DFT results

Task: estimate the DFT (r2SCAN) result for RuNi4Pr (Cmmm, #65) (remark: 4f moments left out).
Answer: net spin moment 0.53 Bohr magnetons per atom

Task: estimate the r2SCAN+U result for CmTi2O6 (C2/m, #12).
Answer: formation energy -3.23 eV/atom

Q: What does DFT (r2SCAN) give for Pt2Si3 (P-4m2)?
A: The shear modulus is 46 GPa and the Young's modulus E is 125 GPa.

Q: What does QSGW with the vertex give for 4H-SiC (P63mc)?
A: The quasiparticle band gap from QSGW including vertex corrections is 3.65 eV and the vertex-corrected QSGW direct band gap is 4.86 eV.
As measured, it has a band gap of 3.2 eV (4H, 298 K). As measured, SiC (3C, F-43m) has a smallest direct gap of 6.0 eV (298 K).

Q: What does DFT (r2SCAN) give for Nb3B4 (Immm, #71)?
A: The mean atomic volume is 10.5 Å³/atom.
In experiments on Nb3B4 (Immm), the volume is 10.97 Å³/atom (diffraction).

Q: What does HSE06 with spin-orbit coupling give for CuGe2P3 (Cc, #9)?
A: The minimum direct gap minus fundamental gap from HSE06 with spin-orbit coupling is 0.45 eV and the HSE06 energy gap without minus with spin-orbit interaction is 0.00 eV.

Task: estimate the DFT (r2SCAN) result for Ga15V48BC15N (P1, #1).
Answer: net spin moment 0.00 Bohr magnetons per atom

Q: What does r2SCAN+rVV10 give for Cs2TiTe3 (C2/m)?
A: The net spin moment is 0.00 Bohr magnetons per atom.

Q: What does DFT (r2SCAN) give for a (110) slab of Sn2InCuPt3Hf3 (Imm2, #44)?
A: The surface energy per unit area is 1.76 J m⁻².

Task: estimate the r2SCAN+rVV10 result for 1T-TiSe2.
Answer: shear modulus 25 GPa and Young's modulus E 62 GPa

Q: What does DFT (r2SCAN) give for SiO(SO4) (C2/c)?
A: The ρ is 3.30 g cm⁻³, the E_compound − E_competing phases is 72 meV atom⁻¹ and the E_coh is 5.00 eV/atom.

Q: What does the study of doping limits (r2SCAN, against HSE06's band edges) give for LiKSiAs2 (Fddd, #70)?
A: The VBM-referenced Fermi energy at the hole-doping limit is -0.29 eV and the CBM energy minus n-type Fermi-level pinning energy is 0.27 eV.